Computed values

With PBEsol, we obtain for the point defect B_P (q = 0) in B6N5P (R3) (48-atom host supercell, chemical potentials taken from the elemental phases) a formation energy E_f of 2.1 eV. With PBEsol, we obtain for a neutral Si vacancy (next to 1 Si and 3 Sn) in Sn3Si5 (P-43m) (32-atom cell) an average nearest-neighbor outward relaxation at the defect site of -0.258 Å and a maximum atomic displacement in the host lattice of 0.347 Å. Calculations on manganese iron cobalt phosphide (MnFeCo2P2) (Pmn21) with r2SCAN (remark: doubtful: it includes the strain energy of another functional's geometry) yield a formation enthalpy of -0.5 eV atom⁻¹. Experiment gives Ga2O3 (C2/m) a formation enthalpy of -256 kcal/mol, or -2.22 eV/atom. Calculations on β-Ga2O3 with PBE (remark: doubtful: it includes the strain energy of another functional's geometry) yield a formation enthalpy of -1.8 eV atom⁻¹. With PBE, we obtain for the point defect Hf_i (q = 0) in hafnium zirconium oxide (HfZrO4) (Pc) (24 atoms/cell) a maximum atomic displacement in the host lattice of 0.283 Å. With PBEsol, we obtain for Cu2SeSO8 (Amm2) a volume per atom of 11 Å³ per atom. Calculations on the point defect As_Te (site 3 of 3) in Mo4SSe4Te3 (Pm) (site fraction 1/6) with rVV10 yield a length of lattice vector a of 5.907 Å, a unit cell dimension b of 3.411 Å, a c-axis lattice parameter of 13.43 Å, an average of the 3 shortest interatomic distances from the doping site of 2.574 Å and a relative variation of the volume per atom of -1.901 %. Calculations on the (110) face of nickel tin antimonide (Ni3Sn2Sb2) (C2/m) (film thickness 11.3 Å) with LDA yield an average nearest-neighbor distance ⟨d_NN⟩ of 2.490 Å, a vertical distance between the film's topmost and bottommost nuclei of 10.54 Å and a closest atom–atom distance of 2.456 Å. With RPBE, we obtain for a freestanding sheet of hafnium zirconium selenide (HfZr2Se6) an electron affinity χ of 5.0 eV. With PBEsol, we obtain for the (11-20) γ-MoC surface (P-6m2) (film thickness 5.8 Å) a DOS within ~0.2 eV of E_F of 0.551 states/eV per atom. With PBEsol, we obtain for the point defect Al_Co (6-fold site) in hafnium cobalt germanide (Hf4Co7Ge6) (Im-3m) (site fraction 1/14) a length of lattice vector a of 7.793 Å, an average of the 6 shortest interatomic distances from the doping site of 2.566 Å and a relative variation of the volume per atom of 2.154 %. With AM05, we obtain for the point defect Ti_V (6-fold site) in vanadium aluminum oxide (V2AlO4) (Imma) (site fraction 1/8) a DOS within ~0.4 eV of E_F of 0.529 states/eV per atom, a spin polarization near E_F of 81.42 %, a net spin magnetic moment per cell of 18.81 μ_B and a maximum spin magnetic moment on a single atom of 2.310 μ_B. When SnSSe (alloy, P-3m1) is measured, the band gap is 1.59 eV (nanostructure, diffuse reflectance). With HSE06, we obtain for a freestanding sheet of SnSSe (P3m1) (3-layer) a theoretical VBM–CBM gap of 1.5 eV. Calculations on a freestanding sheet of 1T-SnSe2 (2-layer) with PBE+D3(BJ) yield an ionisation energy of 5.9 eV. Calculations on the (110) face of Rh-Al compound RhAl3 (P4/mmm) (film thickness 8.1 Å) with PBE yield a DOS within ~0.2 eV of E_F of 0.560 states/eV per atom. With PBE, we obtain for the point defect S_N (next to 4 Ge) in SnGe5N8 (R-3m) (site fraction 1/16) an energy of substitution of 1.2 eV. With r2SCAN, we obtain for Hf5GeN8 (R-3m) a harmonic average of the effective mass of holes over crystal directions of 0.626 mₑ and an E_mix (ref. Ge3N4 and Hf3N4, both Fd-3m) of 107.8 meV per atom. Calculations on tetragonal ZrOS (P4/nmm) with PBEsol0 yield a theoretical direct band gap of 2.260 eV. Calculations on the (11-20) surface of CaAgAs (P63/mmc) (4.4 Å film) with r2SCAN yield an average nearest-neighbor distance ⟨d_NN⟩ of 2.731 Å, a vertical distance between the film's topmost and bottommost nuclei of 2.530 Å and a closest atom–atom distance of 2.604 Å. With PBEsol, we obtain for the (100) surface of RuNiAl3 (I4mm) (7.6 Å film) an average nearest-neighbor distance ⟨d_NN⟩ of 2.460 Å, a vertical distance between the film's topmost and bottommost nuclei of 6.471 Å and a closest atom–atom distance of 2.333 Å. With PBE, we obtain for the (001) face of Ru-Ir compound RuIr (Pmmn) (film thickness 19.0 Å) a DOS within ~0.2 eV of E_F of 1.219 states/eV per atom. With PBEsol, we obtain for lanthanum yttrium nitride (La3YN4) (Pm-3m) a volume per atom of 17 Å³ per atom. Calculations on the (001) face of iridium germanide (IrGe) (Pnma) (film thickness 12.5 Å) with r2SCAN yield a work function Φ of 4.7 eV. Calculations on the point defect P_Tl (q = 0) in thallium gold phosphide (TlAuP2) (R3m) (28-atom host supercell, chemical potentials taken from the elemental phases) with r2SCAN+rVV10 (remark: doubtful: it includes the strain energy of another functional's geometry) yield a formation energy E_f of -1.8 eV.